Computed values

Mg2CdHg3O6 (R3), +2% biaxial strain in the (0001) plane, other dimensions held by HSE06+D3(BJ) → computed Eg 0.68 eV
NiPtGeSi (Pm, #6), (010) in-plane biaxial strain of -1.5%, no out-of-plane cell relaxation by PBE → computed Eg 0.00 eV
VGaPb2O6 (P4/mmm, #123), at 8 GPa by PBE → computed Eg 0.00 eV
NbCrO4 (Cmmm, #65), +0.75% uniaxial strain parallel to [010] by r2SCAN (remark: doubtful: so small a gap may close between the k-points) → computed Eg 0.04 eV; vs measured: unstrained NbCrO4 (alloy, P42/mnm): band gap = 2.39 eV (UV-vis diffuse reflectance)
InPO4 (Pnma, #62), +1.2% uniaxial strain parallel to [010] by PBEsol → computed Eg 2.89 eV; vs measured: unstrained InPO4 (orthorhombic, Cmcm): band gap = 4.5 eV
CaH12O6Br2 (P321, #150) by PBEsol → computed Eg 4.15 eV
CdMnSeTe (Cm) by HSE06 → computed Eg 1.59 eV
cubic perovskite MgCsF3 by PW91 → computed Eg 6.65 eV
GaSc2N3 (P-3m1, #164) by PBE → computed Eg 0.80 eV
Zn2LaBaGe2 (P-6m2, #187) by RPBE → computed Eg 0.00 eV
SbB3N4 (Imm2), on the lattice of AlB3N4 by GFN1-xTB (tight binding) (remark: doubtful: it relaxed to a cell whose proportions differ from the given one's by over 8%) → computed Eg 0.00 eV
GeSiN2O (P21, #4), (001) in-plane biaxial strain of +2.4%, no out-of-plane cell relaxation by HSE06@PBE → computed Eg 4.91 eV
AlInO3 (I4/mcm, #140) by GW (G₀W₀@PBE) → computed Eg 1.63 eV
Pb3S2Se (I4/mmm), +2.4% biaxial strain in the (001) plane by PBEsol → computed Eg 0.45 eV
SnZnO2 (P4mm, #99) by GW (G₀W₀@PBE) → computed Eg 2.21 eV
LiNO3 (R3m, #160) by r2SCAN → computed Eg 3.00 eV